First-principles data

Within mBJ, the hafnium platinum selenide HfPtSe4 (P2/m) (remark: doubtful) is found to have an electron band mass of 0.48 m_e.

Within r2SCAN meta-GGA, LiOH (P4/nmm) (-1% biaxial strain in the (001) plane) is found to have an electron band mass of 0.66 m_e.

Within DFT (PBEsol), indium gallium zinc oxide (R3m) is found to have an electron band mass of 0.19 m_e. Experimentally, InGaZnO4 (R-3m) has an electron mass of 0.2 m_e (Seebeck coefficient against carrier density).

Within DFT-LDA, H2CdSiO4 (Pm) is found to have an electron band mass of 0.35 m_e.

Ag4FCl3 (P4/mmm) (biaxial ε_∥ = +1%, (110) plane) was studied in PBE+D3(BJ), where its electron band mass equals 0.29 m_e.

Within PBEsol+D3(BJ), the magnesium zinc oxide MgZn6O7 (R3m) (biaxial ε_∥ = +2%, (0001) plane) is found to have an electron band mass of 0.16 m_e.

Within mBJ, Sn2ZrGeO8 (Pmm2) is found to have an electron band mass of 0.35 m_e.

Within PBE+D4, ordered AlSe0.5S0.5 (R3m) is found to have an electron band mass of 0.47 m_e.

Within SCAN, the lutetium scandium tantalum oxide LuScTa2O8 (P2) is found to have an electron band mass of 1.84 m_e.

Within DFT (PBE), ordered ZnSn0.5Ge0.5O3 (R3) (biaxial ε_∥ = +0.75%, (10-10) plane) is found to have an electron band mass of 0.19 m_e.

Ba4Y2ScAlSe10 (Cm) was studied in r2SCAN meta-GGA, where its electron band mass equals 0.50 m_e.

ZrTi3O8 (P2/m) (-1.5% biaxial strain in the (100) plane) was studied in DFT (PBEsol) (remark: doubtful), where its electron band mass equals 0.90 m_e.

2H-silver gallate (biaxial ε_∥ = -3.6%, (0001) plane) was studied in PBE+D3, where its electron band mass equals 0.30 m_e.

the yttrium gallium aluminum nitride YGaAl2N4 (P-42m) was studied in PW91, where its electron band mass equals 0.24 m_e.

Within mBJ, ZnSnO3 (Ibam) is found to have an electron band mass of 0.44 m_e.

hafnium orthosilicate (I41md) (at 15 gigapascals) was studied in revTPSS, where its electron band mass equals 1.40 m_e.

Within DFT (PBEsol), RbMg2AsSe (I-4m2) is found to have an electron band mass of 0.13 m_e.

Within DFT-LDA, ordered W0.75Mo0.25Se2 (Imm2) (biaxial ε_∥ = +1%, (001) plane) (remark: doubtful) is found to have an electron band mass of 0.52 m_e.

Within DFT-LDA, Ta3VO10 (Pm) (remark: doubtful) is found to have an electron band mass of 2.58 m_e.

the cesium sodium gold chloride Cs2NaAuCl6 (I4/mmm) was studied in PBE+D3, where its electron band mass equals 1.80 m_e.

ordered In0.25Ga0.75S (P3m1) (biaxial ε_∥ = +2%, (0001) plane) was studied in rev-vdW-DF2, where its electron band mass equals 0.15 m_e.

Within GLLB-SC, a two-dimensional crystal of copper aluminum iodide CuAlI4 is found to have an electron band mass of 0.55 m_e.

titania(B) (biaxial ε_∥ = +2.4%, (001) plane) was studied in AM05 (remark: doubtful), where its electron band mass equals 2.77 m_e. Experiment gives unstrained TiO2 (anatase, I41/amd) an electron mass of 1 m_e (approximate).

AlB3N4 (Imm2) (at 1.5 gigapascals) was studied in rev-vdW-DF2, where its electron band mass equals 0.51 m_e.

Within DFT-LDA, zinc germanium dinitride (R-3m) (biaxial ε_∥ = +1.5%, (10-10) plane) is found to have an electron band mass of 0.42 m_e.

Within DFT (PBEsol), the lutetium bismuth aluminum oxide LuBiAl2O6 (R3) (biaxial ε_∥ = -2.4%, (0001) plane) is found to have an electron band mass of 0.44 m_e.

YSi2TaO8 (I-4) was studied in DFT (PBE) (remark: doubtful), where its electron band mass equals 4.38 m_e.

ordered Cd0.25Zn0.75S (P3m1) was studied in DFT (PBEsol), where its electron band mass equals 0.16 m_e.

Within DFT (PBEsol), Na2H3CO4F (P21/m) (biaxial ε_∥ = +2%, (010) plane) is found to have an electron band mass of 0.59 m_e.

Within AM05, KCaZrNbO6 (F-43m) is found to have an electron band mass of 0.46 m_e.

Within rev-vdW-DF2, ordered Ge0.5Sn0.5S (P4mm) (remark: doubtful: the gap is so narrow that the bands may be inverted) is found to have an electron band mass of 0.29 m_e.

K2SeBr6 (Fm-3m) (+2% uniaxial strain along [111]) was studied in r2SCAN meta-GGA (remark: doubtful), where its electron band mass equals 0.37 m_e.